| Crystal | Symmetry | System | Theory | Remark | Result | experimental value |
|---|---|---|---|---|---|---|
| SiC | No. 156 | - | r²SCAN | - | mean atomic volume 10.5 Å^3/atom | SiC (24-layer polytype, R3m): volume 10.37 Å³/atom (diffraction) |
| Bi₂HgLa | No. 123 | - | r²SCAN+rVV10 | - | crystallographic density Dx 10.84 g/cc; formation energy with respect to competing phases 20 meV per atom; E_coh per atom 3.16 eV atom⁻¹; N(EF) 0.39 per eV per atom | - |
| Sr₅O₆ | No. 12 | - | HSEsol | - | mean atomic volume 15.9 Å^3/atom | - |
| elpasolite LuNaCs₂Cl₆ | No. 225 | - | r²SCAN+rVV10 | - | crystallographic density Dx 3.83 g/cc; formation energy with respect to competing phases -32 meV per atom; E_coh per atom 4.04 eV atom⁻¹ | - |
| Ni2Co2Se5 | P63/mmc | - | r²SCAN+rVV10 | - | elastic shear modulus 40 GPa; Young's modulus 102 GPa | - |
| Cr₂Sc₄Mn₃O₁₂ | No. 141 | - | r²SCAN | - | magnetic moment per atom 0.43 μ_B/atom | - |
| Au₂TiHf₂C₂ | No. 166 | - | r²SCAN | with spin-orbit coupling | formation energy with respect to competing phases 77 meV per atom | - |
| ZrMg | No. 129 | face: (0 0 1) | r²SCAN | - | average surface energy of the equilibrium crystal shape 1.11 J/m2; dominant facet family's share of the equilibrium crystal shape (ECS) area 31 %; ECS flatness 1.46; particle elongation (Gibbs–Wulff construction) 1; degree of sphericity of the equilibrium crystal habit 0.91; formation energy of a 5 nm nanoparticle 0.215 eV atom⁻¹ | - |
| Li3AlO3 | C2221 | (100) surface | r²SCAN | - | γ_surf 0.84 J/m2 | - |
| Ba7Mg2Au10 | Immm | - | r²SCAN | - | computed energy band gap 0.00 eV | - |
| ReTe₂ | No. 2 | - | r²SCAN+rVV10 | - | mean atomic volume 26.0 Å^3/atom | - |
| Pb2Sc4HfO12 | P1 | - | r²SCAN | - | formation energy with respect to competing phases 25 meV per atom | - |
| TaMnTe | No. 216 | - | HSE06 | - | computed smallest valence-to-conduction band separation at the same k-point 1.48 eV; computed Eg^SOC 1.02 eV | - |
| NiScBC | No. 129 | - | r²SCAN | - | crystallographic density Dx 4.94 g/cc; formation energy with respect to competing phases -31 meV per atom; E_coh per atom 6.24 eV atom⁻¹; N(EF) 0.18 per eV per atom | - |
| HgTa₂₈Te₄Se₄ | No. 139 | - | r²SCAN+rVV10 | - | particle elongation (Gibbs–Wulff construction) 1; ECS flatness 6.62; dominant facet family's share of the equilibrium crystal shape (ECS) area 77 %; average surface energy of the equilibrium crystal shape 0.63 J/m2; formation energy of a 5 nm nanoparticle -0.083 eV atom⁻¹; degree of sphericity of the equilibrium crystal habit 0.54 | - |
| Sc₃AgLi₂S₆ | No. 157 | (112̄1) surface plane | r²SCAN | - | γ_surf 0.53 J/m2 | - |
| Be₃Mo | No. 194 | - | r²SCAN | - | mean atomic volume 9.8 Å^3/atom | - |
| Pt₃Pa | No. 221 | - | r²SCAN | - | largest site-resolved magnetic moment 0.73 μ_B; μ0M 0.16 T; abs((N_↑ − N_↓)/(N_↑ + N_↓)) at EF 85 %; FM stabilisation energy against the most favourable competing order 11 meV per magnetic atom | - |
| TiHgTeO₆ | No. 149 | - | r²SCAN+rVV10 | - | magnetic moment per atom 0.00 μ_B/atom | - |
| Ag₂RbAsS₄ | No. 121 | elements: metals | r²SCAN | - | lowest E_f (antisite pair) 1.09 eV | - |
| Al₄MgSiAs₆ | No. 113 | - | r²SCAN | - | E_f -0.55 eV atom⁻¹ | - |
| RhEr₂Si₃ | No. 194 | (112̄2) surface plane | r²SCAN+rVV10 | - | workfunction 3.84 eV | - |
| AcAsS | No. 11 | (001) surface plane | r²SCAN | - | γ_surf 0.55 J/m2 | - |
| HfP₂S₆ | No. 146 | - | r²SCAN | - | mean atomic volume 24.8 Å^3/atom | - |